AgCuIn4 (I422) / PET-MAD-S 1.6 (machine-learned potential) / volume 21.0 Å³/atom
Pb2W (P6222) / DFT (PBE) / volume 22.8 Å³/atom
Al2Cu3 (C2/m) / DFT (PBEsol) / volume 12.5 Å³/atom
Al3AsIn3P5 (P1) / DFT (PBE) / volume 23.9 Å³/atom
Cd2S3Zn (C2) / r2SCAN meta-GGA / volume 23.3 Å³/atom
AlInSe2Te (Cm) / PBE+D3(BJ) / volume 25.5 Å³/atom
Janus PtSSe (P3m1) / PBE+D3(BJ) / volume 18.4 Å³/atom
cassiterite (O2Sn) / PET-OMat-S (machine-learned potential) / volume 12.6 Å³/atom [experiment: volume = 11.91 Å³/atom (diffraction)]